Calculated properties

HSE06 predicts that neutral As_In (site 2 of 2) in In₂AlAs₃ in P6₃mc (calculated in a cell of 36 atoms) has a theoretical widest band gap in the vicinity of the Fermi level of 0.698 eV and a theoretical energy gap between occupied and unoccupied states of 0.698 eV. r²SCAN+rVV10 predicts that S_P (next to 1 Al and 3 In) in InAl₃P₂As₂ in P3m1 (sublattice concentration 1/18) has a theoretical widest band gap in the vicinity of the Fermi level of 1.812 eV and a theoretical energy gap between occupied and unoccupied states of 0.000 eV. r2SCAN gives Cd5STe4 in Cm a theoretical widest band gap in the vicinity of the Fermi level of 0.716 eV and a theoretical energy gap between occupied and unoccupied states of 0.716 eV. LDA gives neutral Tlᵢ in AgTlS in Pnma (calculated in a cell of 24 atoms) a theoretical widest band gap in the vicinity of the Fermi level of 0.351 eV and a theoretical energy gap between occupied and unoccupied states of 0.000 eV. HSE06 predicts that Cd3HgS2Te2 in R3m has a theoretical widest band gap in the vicinity of the Fermi level of 0.491 eV and a theoretical energy gap between occupied and unoccupied states of 0.491 eV. HSE06 gives Ge substituting for As in Ba2Ca2As2O in I4/mmm (1 in 10) (remark: doubtful) a theoretical widest band gap in the vicinity of the Fermi level of 0.514 eV. HSE06 predicts that As_B in c-BN (sublattice concentration 1/27) has a theoretical widest band gap in the vicinity of the Fermi level of 4.025 eV. When undoped BN (cubic, F-43m) is measured, the band gap is 6.0 eV. LDA+U predicts that scheelite ZrGeO₄ has a theoretical widest band gap in the vicinity of the Fermi level of 3.834 eV and a theoretical energy gap between occupied and unoccupied states of 3.834 eV. r2SCAN predicts that MgSe₂ in Pnnm has a theoretical widest band gap in the vicinity of the Fermi level of 1.490 eV and a theoretical energy gap between occupied and unoccupied states of 1.490 eV. HSE06 predicts that P_Te (next to 2 Bi, 3 K and 1 Sc) in K₂ScBiTe₄ in P2/m (sublattice concentration 1/16) has a theoretical widest band gap in the vicinity of the Fermi level of 2.073 eV and a theoretical energy gap between occupied and unoccupied states of 0.000 eV. r2SCAN predicts that a neutral Ga-on-P antisite (site 3 of 3) in In3Ga2P5 in C2 (30-atom cell) has a theoretical widest band gap in the vicinity of the Fermi level of 1.073 eV and a theoretical energy gap between occupied and unoccupied states of 0.000 eV. HSE06 gives neutral Hᵢ in SnGe₆Se₃Te₄ in Cm (calculated in a cell of 56 atoms) a theoretical widest band gap in the vicinity of the Fermi level of 0.711 eV and a theoretical energy gap between occupied and unoccupied states of 0.000 eV. SCAN+rVV10 gives Mg₂InCr₃S₈ in R3̄m (remark: not the ground state) a theoretical widest band gap in the vicinity of the Fermi level of 1.413 eV and a theoretical energy gap between occupied and unoccupied states of 1.413 eV. TM predicts that neutral V_Au in MgAuF₅ in P1̄ (calculated in a cell of 28 atoms) (remark: doubtful) has a theoretical widest band gap in the vicinity of the Fermi level of 0.835 eV. r²SCAN+SOC predicts that Ge substituting for P (site 2 of 2) in Al7P4As3 in R3 (1 in 12) has a theoretical widest band gap in the vicinity of the Fermi level of 1.514 eV and a theoretical energy gap between occupied and unoccupied states of 0.000 eV. HSE06 gives Sn_Ga (site 1 of 2) in In₃Ga₂Al₃As₈ in Cm (sublattice concentration 1/6) (remark: doubtful) a theoretical widest band gap in the vicinity of the Fermi level of 0.436 eV. DD-r²SCANH predicts that Se_S in SnS in P2₁/m (sublattice concentration 1/16) has a theoretical widest band gap in the vicinity of the Fermi level of 0.678 eV and a theoretical energy gap between occupied and unoccupied states of 0.678 eV. Experiment gives undoped SnS (Pnma) a band gap of 1.08 eV (300 K, optical absorption). PBE0-1/3 gives F substituting for O (3-fold site) in InMn2GaO6 in R3 (1 in 24) a theoretical widest band gap in the vicinity of the Fermi level of 2.879 eV, a theoretical energy gap between occupied and unoccupied states of 2.879 eV, a net spin magnetisation per cell of 33 Bohr magnetons and a highest spin magnetic moment among all atomic sites of 4.335 Bohr magnetons. PBE0-1/3 predicts that Sc substituting for Ba (6-fold site) in Ba3P2O8 in R-3m (16.7% Sc) (remark: doubtful: the cells may differ in a second way, such as a distortion that only some of them made, so their differences needn't come from the stated change) has a theoretical widest band gap in the vicinity of the Fermi level of 4.710 eV, a theoretical energy gap between occupied and unoccupied states of 3.829 eV and a highest spin magnetic moment among all atomic sites of 0.706 Bohr magnetons. RS-DDH gives a neutral F interstitial in NaInTiF6 in P312 (27-atom cell) (remark: doubtful) a theoretical widest band gap in the vicinity of the Fermi level of 3.639 eV. HSE06 predicts that neutral Vac_O (site 2 of 2) in VIn₂AlO₆ in R3 (calculated in a cell of 40 atoms) has a theoretical widest band gap in the vicinity of the Fermi level of 2.449 eV, a theoretical energy gap between occupied and unoccupied states of 2.449 eV, a net spin magnetisation per cell of 8 Bohr magnetons and a highest spin magnetic moment among all atomic sites of 1.660 Bohr magnetons. evGW0@r²SCAN gives CdZn₄S₅ in Cm a theoretical widest band gap in the vicinity of the Fermi level of 3.144 eV and a theoretical energy gap between occupied and unoccupied states of 3.144 eV. Measurements on CdZn4S5 (alloy, F-43m) find a band gap of 3.25 eV (film, 190 nm, optical absorption). mBEEF predicts that neutral I_Cl in Cs₂PdI₂Cl₄ in I4/mmm (calculated in a cell of 36 atoms) has a theoretical widest band gap in the vicinity of the Fermi level of 0.922 eV and a theoretical energy gap between occupied and unoccupied states of 0.922 eV. PBEsol0 gives Bi_Hf in CsRbAg₂HfSe₄ in P2 (sublattice concentration 1/4) a theoretical widest band gap in the vicinity of the Fermi level of 1.663 eV, a net spin magnetisation per cell of 1 Bohr magnetons and a highest spin magnetic moment among all atomic sites of 0.187 Bohr magnetons. GW (G0W0@r²SCAN) predicts that neutral V_P (site 1 of 2) in K₂P₃ in Fddd (calculated in a cell of 40 atoms) (remark: doubtful) has a theoretical widest band gap in the vicinity of the Fermi level of 1.457 eV. HSE06 gives neutral Bi_Nb in Bi₃NbO₇ in C222₁ (calculated in a cell of 44 atoms) a theoretical widest band gap in the vicinity of the Fermi level of 2.196 eV and a theoretical energy gap between occupied and unoccupied states of 2.196 eV. TASK gives Sb_Si in MgCu₂SiS₄ in I4̄2m (sublattice concentration 1/4) a theoretical widest band gap in the vicinity of the Fermi level of 1.595 eV and a theoretical energy gap between occupied and unoccupied states of 0.000 eV. Experiment gives undoped MgCu2SiS4 (orthorhombic, Pmn21) a band gap of 3.2 eV. optB86b-vdW predicts that Mg₃BN₃ in P4/mmm has a theoretical widest band gap in the vicinity of the Fermi level of 0.256 eV and a theoretical energy gap between occupied and unoccupied states of 0.256 eV. HSE06 gives neutral Asᵢ in In₂GaAl₃As₆ in P3m1 (calculated in a cell of 36 atoms) a theoretical widest band gap in the vicinity of the Fermi level of 0.568 eV and a theoretical energy gap between occupied and unoccupied states of 0.000 eV. DD-r²SCANH gives neutral Sᵢ in Mg₃Zn₅S₈ in P3m1 (calculated in a cell of 48 atoms) a theoretical widest band gap in the vicinity of the Fermi level of 3.420 eV and a theoretical energy gap between occupied and unoccupied states of 3.420 eV. r²SCAN0 predicts that a neutral Pb vacancy (site 1 of 3) in Pb3Cd3S4Se2 in Cm (36-atom cell) has a theoretical widest band gap in the vicinity of the Fermi level of 1.623 eV. LDA predicts that neutral V_Mg in SrMg₂H₆ in P4/mmm (calculated in a cell of 72 atoms) (remark: doubtful: the moment doesn't fit the electron count, so bands are partly filled on this k-mesh) has a theoretical widest band gap in the vicinity of the Fermi level of 1.919 eV and a theoretical energy gap between occupied and unoccupied states of 0.000 eV.